Computed values

compound; symmetry; system; method; result; observed
B2 ScAg; Pm3̄m; -; r2SCAN meta-GGA; volume 20 Å³/atom; volume = 19.86 Å³/atom (diffraction)
LaPb3; Pm-3m; -; r2SCAN meta-GGA; volume 30 Å³/atom; volume = 29.52 Å³/atom (diffraction)
cubic KTaO₃; -; (001) in-plane biaxial strain of -3.6%, no out-of-plane cell relaxation; r2SCAN meta-GGA; calculated band gap 2.7 eV; KTaO3 (Pm-3m): band gap = 3.5 eV (n-type)
Ga₂AlPAs₂; I4̄m2; -; PBE+D4; formation energy -0.4 eV/atom; -